Calculated properties

Formula, Symmetry, Case, Method, Remark, Result, observed
PtInAl, "I-4m2, no. 119", "neutral vacant Al site (Va_Al), 24-atom supercell at +3.6% equibiaxial strain parallel to (001), pure elements as reservoirs", MACE-MPA-0 (machine-learned potential), -, formation energy 1.81 eV, -
alpha-germanium(II) sulfide, -, "sheet, 2 monolayers", HSE06@PBE, -, calculated band gap 2.07 eV, "GeS (Pnma): band gap 1.6 eV (nanostructure, 60 layers, absorption edge)"
(100) SrCu2As2 surface, "I4/mmm, no. 139", 6.2 Å thick, r2SCAN meta-GGA, -, density of states within about 0.2 eV of the Fermi level 0.367 states/eV per atom, -
MnGe, P213, "(001) surface, 4.8 Å film", DFT (PBE), -, surface energy 1.17 J/m², -
TiNi3Al2, P-3m1, -, MEAM (force field), -, lowest optical phonon at the zone centre (negative if imaginary) 157.2 cm⁻¹, -
(11-20) InAu2BiSb2 surface, "R3m, no. 160", 9.3 Å thick, DFT (PBE), -, work function 4.28 eV, -
hexagonal delafossite copper scandium oxide, -, -, DFT (PBEsol), -, volume 12.6 Å³ per atom, "volume 12.74 Å³/atom (290 K, diffraction)"
ordered GaP0.75As0.25, "Amm2, no. 38", "neutral vacant Ga site (Va_Ga) (next to 4 P), 32-atom cell, chemical potentials of the pure elements", r²SCAN+D3(BJ), doubtful: it includes the strain energy of another functional's geometry, formation energy 4.83 eV, -
(001) monoclinic zirconium oxide surface, -, 10.4 Å thick, PBE0@PBE, -, calculated band gap 6.21 eV, bulk ZrO2 (P21/c): band gap 5.5 eV
ordered In0.5Al0.5N, "R3m, no. 160", "Al-site Pb (Pb_Al), on 1 of 7 sublattice sites", DFT-LDA, -, largest spin moment on one atom 0.102 μB, -
NaScSTe, "R3m, no. 160", -, PET-OMAD-S (machine-learned potential), -, bulk modulus 43 GPa, -
(100) ZrGeTe surface, "P4/nmm, no. 129", 15.5 Å thick, LAK, -, work function 4.15 eV, -
ordered Mg0.5Zn0.5Te0.75Se0.25, "R3m, no. 160", -, r²SCAN+SOC, doubtful: it includes the strain energy of another functional's geometry, formation energy -0.82 eV per atom, -
ordered SnS1.5Te0.5, "P3m1, no. 156", "neutral antisite Te on the Sn sublattice (Te_Sn) (next to 3 S and 3 Te), 24-atom cell, chemical potentials of the pure elements", rev-vdW-DF2, -, formation energy 0.92 eV, -
ordered AgAl0.5Ga0.5S2, "I-4, no. 82", "neutral vacant Ga site (Va_Ga), periodic cell with 32 atoms", B3LYP, -, calculated widest gap near the Fermi level 2.005 eV; net spin moment of the cell 2.99 μB; largest spin moment on one atom 0.293 μB, -
Sr2HfRuO6, I4/m, "N substituting for O (6-fold site), 16.7% N", TPSS, -, density of states within about 0.4 eV of the Fermi level 0.269 states/eV per atom; spin polarisation near the Fermi level 14.64 %; net spin moment of the cell 2.453 μB; largest spin moment on one atom 1.380 μB, -
Li2NbBiO6, R-3, "(11-20) surface, 5.3 Å film", DFT (PBEsol), doubtful: it includes the strain energy of another functional's geometry, surface energy 0.89 J/m², -
RuNi, -, "(101) film, about 8 Å thick ({111} on the underlying cubic axes), with Ag for the outermost Ni", DFT (PBE), -, work function 4.52 eV, -
(11-20) Sn2GeSeTe2 surface, "P3m1, no. 156", 8.5 Å thick, revTPSS, -, electron affinity 4.00 eV, -
(010) CoPtAl2 surface, "Pmc2_1, no. 26", 20.6 Å thick, DFT-LDA, doubtful: it includes the strain energy of another functional's geometry, surface energy 2.27 J/m², -
(001) ordered Hf0.5Ti0.5N surface, "Pmmn, no. 59", 6.2 Å thick, DFT (PBE), -, density of states within about 0.2 eV of the Fermi level 0.474 states/eV per atom, -
ordered Zr0.4Ti0.6N, "R-3m, no. 166", "N-site P (P_N) (site 3 of 3), with 6.67% phosphorus", DFT (PBEsol), -, lattice constant a 3.121 Å; lattice constant c 38.08 Å; mean distance from the doped site to its 6 nearest neighbours 2.400 Å; change in volume per atom 3.840 %, -
(010) K2AgTaS4 surface, "Fddd, no. 70", 13.5 Å thick, PET-OMat-S (machine-learned potential), -, surface energy 0.16 J/m², -
(100) ordered Si0.5Ge0.5 surface, "Imm2, no. 44", H-terminated 7.9 Å slab, DFT (PBEsol), -, surface energy relative to the bulk and H2 molecules 0.265 J/m², -
(10-10) wurtzite boron nitride surface, -, 8.8 Å thick, PET-MAD-S 1.6 (machine-learned potential), -, surface energy 2.17 J/m², -
Ga3AsSb2, "P3m1, no. 156", "Ga-site Mg (Mg_Ga) (next to 3 As and 1 Sb), on 1 of 12 sublattice sites", DFT (PBE), doubtful: it includes the strain energy of another functional's geometry, substitution energy -0.22 eV, -
InGa2P3, "Cm, no. 8", "P-site Ge (Ge_P) (next to 3 Ga and 1 In), -3.6% (11-20) biaxial strain ({110} of the parent cubic lattice), 1 out of 12 replaced", r2SCAN meta-GGA, -, substitution energy 1.69 eV, -
(11-20) CuPt-ordered GaP0.5As0.5 surface, "R3m, no. 160", 3.9 Å thick, DFT (PBE), doubtful: it includes the strain energy of another functional's geometry, surface energy 0.49 J/m², -
magnesium indium selenide, "R-3m, no. 166", "sheet, 1 ML", r²SCAN+rVV10, -, electron affinity 4.44 eV, -
GaAlO3, "R-3, no. 148", "neutral Al self-interstitial (Al_i), periodic cell with 40 atoms", DFT (PBE), -, net spin moment of the cell 1 μB; largest spin moment on one atom 0.185 μB, -
(110) FeCoB surface, "Fmmm, no. 69", 7.1 Å thick, DFT (PBEsol), -, net magnetic moment 1.03 μB per atom, -
Ga2Al2P3N, "I-42m, no. 121", -, DFT-LDA, -, volume 17.1 Å³ per atom, -